DFT results

* rock salt MgO: LDA volume per atom 9 Å³ per atom [expt.: volume 9.28 Å³/atom (77 K, diffraction)]
* AgInTe2 (R3m): WC volume per atom 34 Å³ per atom [expt.: AgInTe2 (I-42d): volume 33.02 Å³/atom (diffraction)]
* monoclinic ordered HgSe0.25Te0.75 (Cm): Stillinger-Weber (force field) volume per atom 32 Å³ per atom
* trigonal titanium oxide TiO2 (P3221): SevenNet-0 (machine-learned potential) volume per atom 20 Å³ per atom [expt.: TiO2 (P42/mnm): volume 10.41 Å³/atom (diffraction)]